First-principles data

1. CoFe (space group Imma), +1.6% biaxial strain in the (001) plane, other dimensions held: GGA-PBEsol magnetic moment per atom 2.19 μ_B/atom; vs experiment: unstrained CoFe (Pm-3m): saturation moment per atom = 2.4 μB (nearly complete atomic order)
2. HfZr (space group P-6m2): PET-OMat-S (machine-learned potential) lowest zone-centre optic mode frequency (negative when imaginary) 75.08 cm-1
3. Ge1 Se2 (space group Ibam, No. 72): MACE-MPA-0+D3(BJ) (machine-learned potential) mean atomic volume 29.0 Å³ per atom
4. GeZrO4 (space group R-3m): GGA-PBEsol average electron effective mass 0.46 m_0
5. As1 Cu1 S2 (space group P-4m2, No. 115): LDA (remark: doubtful: it includes the strain energy of another functional's geometry) formation energy -0.12 eV per atom
6. In1 N1: PET-OMat-S (machine-learned potential) mean atomic volume 16.1 Å³ per atom; vs experiment: volume = 15.39 Å³/atom (diffraction)
7. Au1 Rb5 Sb2 (space group R-3m, No. 166): HSE06@PBE theoretical energy band gap 1.19 eV
8. WMo3N4 (space group P-3m1), -1% biaxial strain in the (0001) plane: PET-OMAD-S (machine-learned potential) E_strained − E_unstrained 3.733 meV per atom, average in-plane normal stress (+ tensile, − compressive) -6.165 GPa
9. H4 Mg3 Se5 (space group P-3m1, No. 164), at 4 GPa: PBE+D3(BJ) theoretical energy band gap 2.23 eV
10. PbSnBr2I2 (space group Pm), +2.4% biaxial strain in the (001) plane, other dimensions held: rev-vdW-DF2 mean nearest-neighbour distance 3.094 Å, d_min(Sn–first shell) 2.939 Å, d_max from Sn to its first coordination shell 3.340 Å
11. BC2N (space group P2221), at 4 GPa: GW (G₀W₀@PBE) theoretical energy band gap 3.55 eV; vs experiment: BC2N (phase not stated) at ambient pressure: band gap = 2.0 eV
12. rock-salt PbTe (space group Fm-3m): rev-vdW-DF2 arithmetic mean of the Voigt and Reuss shear moduli 25.35 GPa, Young's modulus (Voigt–Reuss–Hill average) 63.18 GPa, elastic stiffness coefficient c11 116.9 GPa, elastic stiffness coefficient c12 3.76 GPa, elastic stiffness coefficient c44 13.81 GPa; vs experiment: shear modulus = 23.1 GPa, Young's modulus = 56 GPa (cubic, 293 K, polycrystal average from single-crystal data), C11 = 107.2 GPa (single crystal, 298 K, adiabatic), C12 = 7.64 GPa (altaite, 298 K), C44 = 13.43 GPa (single crystal, 303.2 K)
13. KLiSO4 (space group P63): GGA-PBE static dielectric constant 5.9
14. Al1 Cl3 (space group R-3, No. 148), lattice fixed to that of FeCl3: HSE06 theoretical lowest direct bandgap 6.285 eV
15. WReSe4 (space group P-6m2), at 1 GPa: PBE+D3(BJ) magnetic moment per atom 0.00 μ_B/atom
16. Ga1 K3 Se3 (space group P2_1/c, No. 14), ε_biax = -4.5% in the (010) plane: HSE06@PBE theoretical lowest direct bandgap 3.110 eV
17. Ag1 F9 Mn1 Tl4 (space group Pmc2_1, No. 26): PBE+U maximum local spin moment 3.000 Bohr magnetons
18. Heusler MgNi2In: GGA-PBE electronic DOS g(E_F) 0.597 states/eV per atom, ⟨v_F⟩ 5.911 10⁵ m/s
19. Mg1 O3 Sn1 (space group R3m, No. 160), ε_biax = +1% in the (0001) plane: rev-vdW-DF2 mean atomic volume 14.1 Å³ per atom
20. Cd2 Co1 Mg1 O4 (space group Cm, No. 8), -4.5% uniaxial deformation along [001]: GGA-PBEsol unit-cell parameter a 5.953 Å, cell parameter along the b axis 3.438 Å, unit-cell parameter c 10.64 Å, density 5.673 g/cm^3, mean nearest-neighbour distance 2.012 Å, d_min(Cd–first shell) 2.136 Å
21. Al1 Bi1 O3 (space group Pmm2, No. 25), at 6 GPa: MACE-MPA-0 (machine-learned potential) mean atomic volume 12.2 Å³ per atom
22. NbMoN2 (space group P-6m2): GGA-PBEsol bulk modulus K 357 GPa
23. Mo1 S6 W1 (space group P2_1, No. 4): LDA m_h* (harmonic average over directions) 0.969 m_0
24. Mo2 S1 Se3, two-dimensional (2D) nanosheet, uniaxially strained by +4% along a shortest lattice vector: SevenNet-0 (machine-learned potential) lowest zone-centre optic mode frequency (negative when imaginary) 79.80 cm-1